* rhombohedral HfTiSnS6 [R3, no. 146]: N12-SX calculated smallest direct gap 1.635 eV, hole mass (harmonic mean over directions) 0.749 m_e
* HfSn2S3Se3 [R3], sheet, 2 layers: r2SCAN+D3(BJ) calculated smallest direct gap 1.086 eV
* cubic RhSbS [P213, no. 198], (001)-oriented surface, 9.0 Å thick: hybrid DFT (HSE06) calculated smallest direct gap 0.842 eV
* hexagonal LaScO3 [P-6m2, no. 187], (11-20)-oriented surface, 14.8 Å thick: hybrid DFT (HSE06) calculated smallest direct gap 2.638 eV; vs lab value: bulk LaScO3 (Pnma): band gap = 6.0 eV (onset of optical conductivity)
* K4InBr5 [I4/m]: MS-B86bl calculated smallest direct gap 3.319 eV
* monoclinic PtSe2Br2 [C2/m, no. 12], 2D sheet, N = 3 layers: GW (G0W0 from r2SCAN) calculated smallest direct gap 1.921 eV
* RbNa2AuO2 [Pnnm], (100) surface, 11.2 Å film: DFT (LDA) calculated smallest direct gap 1.303 eV
* rhombohedral CsIBr2 [R-3m, no. 166], (11-20)-oriented surface, 12.8 Å thick: r2SCAN+SOC calculated smallest direct gap 2.230 eV
* CaIrO3-type MgGeO3: DFT-PBEsol calculated smallest direct gap 2.791 eV; vs lab value: MgGeO3 (Pbca): optical gap = 5.68 eV (polycrystal, 295 K, diffuse reflectance)
* cubic AgAt [F-43m, no. 216], (110)-oriented surface, 11.7 Å thick: WC (remark: doubtful: the cells may differ in a second way, such as a distortion that only some of them made, so their differences needn't come from the stated change) calculated smallest direct gap 0.897 eV
* monoclinic W2Mo3S5Se5 [Cm, no. 8]: HSE06+D3(BJ) calculated smallest direct gap 2.100 eV
* rhombohedral ZnIn2S4 [R3m, no. 160], 2D sheet, N = 2 layers: HSE06+D3(BJ) (remark: doubtful: the k-points may have missed a band edge, or a crossing of bands) calculated smallest direct gap 0.202 eV; vs lab value: ZnIn2S4 (hexagonal layered, P63mc): band gap = 2.88 eV (few layers, 20 layers, optical absorption)